First-principles data

Formula	Space group	Case	Functional	Remark	Result	measured
Rb-Ag-Cd compound RbAg4Cd8	I4/mmm	(100) surface	DFT-r2SCAN	-	adsorption energy of H by r2SCAN 0.052 eV; adsorption energy of CO by r2SCAN -0.19 eV; adsorption energy of H less that of CO by r2SCAN 0.24 eV	-
(010) triclinic NiV2O6 surface	-	-	r²SCAN+U+rVV10	-	semilocal ionisation energy 7.87 eV; semilocal electron affinity 5.70 eV	-
Mg15HgW8O40	Cm	-	r²SCANh	-	magnetic moment 0.0 μB/atom	-
W-Be compound WBe12	I4/mmm	(110) surface	DFT-r2SCAN	-	work function 4.9 eV	-
2H-SiC	P63mc	Ti on Si's site	the study of a defect (r²SCAN, against HSE06's band edges)	-	defect's formation energy in mid-gap, under the growth that favours it 2.31 eV	-
orthorhombic Ba2YCu3O7	-	-	r²SCAN+rVV10	-	bulk modulus 134 GPa	bulk modulus 114.8 GPa (single crystal, high-pressure X-ray diffraction)
BaSrPrNbO6	P-1	-	HSEsol	4f levels left out	theoretical band gap 4.7 eV	-
durangite (NaAl(AsO4)F)	-	-	DFT-HSE06	-	theoretical least direct gap 6.08 eV	-